Computed values

[optB88-vdW] rhombohedral MgBi2Te4 in R-3m: ΔEf = -0.44 eV per atom
[PET-OMat-S (machine-learned potential)] rhombohedral MnCr2GeS6 in R3, R3 order with 38% unlike pairs: ΔEf = -0.53 eV per atom
[WC] trigonal ZrTiN2 in P3m1 (remark: doubtful: it includes the strain energy of another functional's geometry): ΔEf = -1.87 eV per atom
[r2SCAN+D3(BJ)] cubic AlSe2 in Pa-3: ΔEf = -0.59 eV per atom
[PET-OMat-S (machine-learned potential)] Cr2Te in Cmcm (remark: doubtful: it relaxed to a cell whose proportions differ from the given one's by over 8%): ΔEf = 0.28 eV per atom
[rVV10] triclinic C6H6Al2F2O4 in P-1: ΔEf = -1.06 eV per atom
[MACE-MPA-0 (machine-learned potential)] C3H7NO2 in P-1 (remark: doubtful: it includes the strain energy of another functional's geometry): ΔEf = -0.62 eV per atom [experiment: formation enthalpy = -517.1 kJ/mol]
[LDA] trigonal Ga2Al4N3As3 in P3m1 (remark: doubtful: it includes the strain energy of another functional's geometry): ΔEf = -0.48 eV per atom
[SevenNet-l3i5 (machine-learned potential)] trigonal LaIrSbO6 in P-31c: ΔEf = -1.81 eV per atom
[GGA-PBEsol] rhombohedral SrFeSb2O6 in R3: ΔEf = -1.63 eV per atom
[r²SCAN] tetragonal Sb2GeTe4 in I-4m2: ΔEf = 0.01 eV per atom [experiment: Sb2GeTe4 (layered tetradymite-like, R-3m): formation enthalpy = -79.14 kJ/mol (298 K, silver-saturated, extrapolated from 455-505 K, EMF of galvanic cells)]
[r²SCAN] rhombohedral Bi2RuAlO6 in R-3m: ΔEf = -1.61 eV per atom
[GGA-PBEsol] orthorhombic Ru3CuAl4 in Cmmm: ΔEf = -0.63 eV per atom
[PET-OMat-S (machine-learned potential)] tetragonal Pt6PbAl in P4/mmm: ΔEf = -0.39 eV per atom
[r²SCAN] tetragonal Pb2Hg2SeTe3 in P-4m2: ΔEf = -0.21 eV per atom
[GGA-PBEsol] monoclinic MnCo4Ni in P2/m: ΔEf = 0.05 eV per atom